Calculated properties

Compound  Space group  Theory  Remark  Atomic volume [Å^3/atom]  experiment
Zr2AuGe2  P4/mbm  DFT (PBEsol)  -  18.0  -
Sb2Te2O7  C2/m, monoclinic  hybrid DFT (HSE06)  -  17.2  -
Hf4IrAuSi4  P4/m, tetragonal  DFT (PBEsol)  -  16.2  -
ordered Sc0.75In0.25N  I4/mmm, tetragonal  DFT (r2SCAN)  -  11.8  -
Fe3Ni7  C2/m, monoclinic  DFT (PBEsol)  -  10.6  -
ZrMoGe  Pnma  DFT (PBEsol)  -  17.1  -
B4PAsBi2  R3m, rhombohedral  hybrid DFT (HSE06)  -  16.2  -
ordered Cd0.4Hg0.6S0.2Te0.8  Cm, monoclinic  DFT (r2SCAN)  -  33.4  -
Ni2Sn2Sb  P2_1/m, monoclinic  PET-OMat-S (machine-learned potential)  -  19.4  -
half-Heusler CePtBi  -  PET-OMat-S (machine-learned potential)  -  27.0  -
SrAlGa5  P4mm, tetragonal  MACE-MPA-0 (machine-learned potential)  -  21.6  -
EuZnIn  Imm2, orthorhombic  DFT (PBEsol)  -  23.8  -
Sc5SnBi4  I4/m, tetragonal  MACE-MPA-0 (machine-learned potential)  -  26.9  -
SrV2O6  C2/m  DFT (PBEsol)  -  12.9  SrV2O6 (Pnma): volume 12.49 Å³/atom (diffraction)
In2BiS4  Imma  DFT (r2SCAN)  -  26.0  -
Ni6Zn2C  Fm-3m, cubic  DFT (r2SCAN)  -  10.5  -
ordered Zr0.5Ti0.5Ni2Si6  C2/m, monoclinic  SevenNet-l3i5 (machine-learned potential)  doubtful: it relaxed to a cell whose proportions differ from the given one's by over 8%  14.5  -
InGaAl6As6BiSb  Cm, monoclinic  DFT (r2SCAN)  -  25.4  -
Co8PdPtNi4  Pm, monoclinic  PET-OMat-S (machine-learned potential)  -  11.7  -
InBi  P4/nmm, tetragonal  DFT (LDA)  -  29.1  volume 29.88 Å³/atom (diffraction)
ZrTiTaGe2  Cmmm, orthorhombic  hybrid DFT (HSE06)  -  17.1  -
NaLiCuF6  P312, trigonal  DFT (r2SCAN)  -  11.7  -
Ti2GaN  R3m, rhombohedral  DFT (PBEsol)  -  12.7  -
WPt3  P63/mmc  PET-MAD-S 1.6 (machine-learned potential)  -  15.4  -